Crystal; Space group; Case; Method; Remark; Result; lab value
hexagonal diamond Si; P63/mmc; -1.5% biaxial strain in the (10-10) plane; PET-OMat-S (machine-learned potential); -; atomic volume 20.0 A^3/atom; unstrained Si (Fd-3m): volume = 20.02 Å³/atom (300 K, diffraction)
zinc-blende CdTe; F-43m; -; PBEsol; -; atomic volume 33.9 A^3/atom; volume = 34.01 Å³/atom (diffraction)
half-Heusler NiHfSi; -; under 4 GPa pressure; PET-OMat-S (machine-learned potential); -; "min. optical phonon freq. at Γ (imag. as negative) 250.0 cm⁻¹; isotropic average of the lattice thermal conductivity tensor at 300 K 38.57 W m⁻¹ K⁻¹; Tr(κL)/3 at 300 K with zero isotopic mass variance 39.31 W m⁻¹ K⁻¹"; -
Au; Im-3m; -; LDA; -; density of electronic states g(E) within roughly 0.4 eV on either side of the Fermi level 0.303 states/eV per atom; -
PtIr3; P-6m2; -; PBE; -; atomic volume 14.8 A^3/atom; -
GaBAsSb; R3m; -; MACE-MPA-0 (machine-learned potential); -; "GH 36.16 GPa; Hill-averaged Young's modulus 92.91 GPa; elastic constant C11 127.8 GPa; elastic constant C12 50.01 GPa; elastic constant C13 39.66 GPa; elastic constant C33 133.5 GPa"; -
Ni2LuYSb2; P-4m2; -; PBE0; doubtful: it includes the strain energy of another functional's geometry; enthalpy of mixing ΔH_mix from the F-43m end members LuNiSb and YNiSb 1.613 meV per atom; -
TaSb2; C2/m; -; PBEsol; -; bulk modulus B0 114 GPa; bulk modulus = 131.2 GPa (monoclinic, third-order Birch-Murnaghan fit, high-pressure synchrotron XRD)
double perovskite InNaCs2F6; -; -; PBE; -; atomic volume 18.6 A^3/atom; volume = 17.65 Å³/atom (diffraction)
Li2O; Fm-3m; at 5 GPa; rigid-ion Morse (force field); -; atomic volume 7.9 A^3/atom; Li2O (Fm-3m) at ambient pressure: volume = 8.23 Å³/atom (diffraction)
TiSi3C4; P-4m2; -1% (001) biaxial strain; PBEsol; doubtful; me* 0.80 mₑ; -
Sc2LuMg3; P-3m1; -; rev-vdW-DF2; doubtful: the cell isn't fully relaxed; "density of electronic states g(E) within roughly 0.4 eV on either side of the Fermi level 1.045 states/eV per atom; enthalpy of mixing ΔH_mix from the Pm-3m end members MgLu and MgSc 4.435 meV per atom"; -
VRuN2; P-6m2; constrained to the TaVN2 lattice; PBEsol; -; "density of electronic states g(E) within roughly 0.2 eV on either side of the Fermi level 0.788 states/eV per atom; avg. Fermi velocity vF 2.967 10⁵ m/s; polarization-averaged intraband plasma energy 4.738 eV; ωp (basal plane) 4.582 eV; Drude plasma frequency for light polarized along c 5.035 eV; direction-averaged ρλ 7.614 10⁻¹⁶ Ω m²"; -
Li2MgO2; P-3m1; -; GW (G0W0 from PBE); -; calculated Eg (direct) 7.730 eV; -
Al5RuTa2; P4/mmm; -; PBEsol; without LO-TO splitting; highest-frequency Γ mode without LO–TO splitting 351 cm⁻¹; -
VTaN2; P-6m2; -; MACE-MPA-0 (machine-learned potential); without LO-TO splitting; highest-frequency Γ mode without LO–TO splitting 457 cm⁻¹; -
L11 CuNi; R-3m; -; PBEsol; -; "avg. Fermi velocity vF 3.476 10⁵ m/s; highest spin moment of any atom 0.140 Bohr magnetons; polarization-averaged intraband plasma energy 5.432 eV; ωp (basal plane) 5.797 eV; Drude plasma frequency for light polarized along c 4.618 eV; direction-averaged ρλ 7.122 10⁻¹⁶ Ω m²"; -
rorisite (CaFCl); P4/nmm; +1.5% (001) biaxial strain; optB88-vdW; -; calculated band gap 5.89 eV; -
AlBPSb; P3m1; at 12 GPa; PBE0; -; calculated Eg (direct) 3.077 eV; -
B2 AgMg; -; -; PBEsol; -; "density of electronic states g(E) within roughly 0.2 eV on either side of the Fermi level 0.276 states/eV per atom; avg. Fermi velocity vF 12.69 10⁵ m/s; GH 31.95 GPa; Hill-averaged Young's modulus 83.64 GPa; elastic constant C11 91.05 GPa; elastic constant C12 63.86 GPa"; C11 = 84 GPa (B2, single crystal, 298 K), C12 = 56.35 GPa (beta', single crystal, 300 K)
MoTiN; I4_1md; -; PBEsol; doubtful; ρ(300 K) 101.2 uOhm cm; -
alpha-B; R-3m; -2.4% (10-10) biaxial strain; PBEsol; -; "hole conductivity effective mass (directional harmonic mean) 0.273 mₑ; E_strain 15.63 meV per atom; average in-plane normal stress (+ tensile, − compressive) -15.11 GPa"; unstrained B (β-rhombohedral, R-3m): hole mass = 1.8 m_e
epsilon-Ti2N; P42/mnm; +2.4% uniaxial strain along [110], other dimensions held; PBEsol; -; "density of electronic states g(E) within roughly 0.2 eV on either side of the Fermi level 0.489 states/eV per atom; polarization-averaged intraband plasma energy 3.764 eV; direction-averaged ρλ 13.00 10⁻¹⁶ Ω m²; E_strain 8.660 meV per atom; uniaxial stress σ (positive in tension) 9.299 GPa"; -
beta-AlCo; -; -; PBE; without LO-TO splitting; highest-frequency Γ mode without LO–TO splitting 328 cm⁻¹; -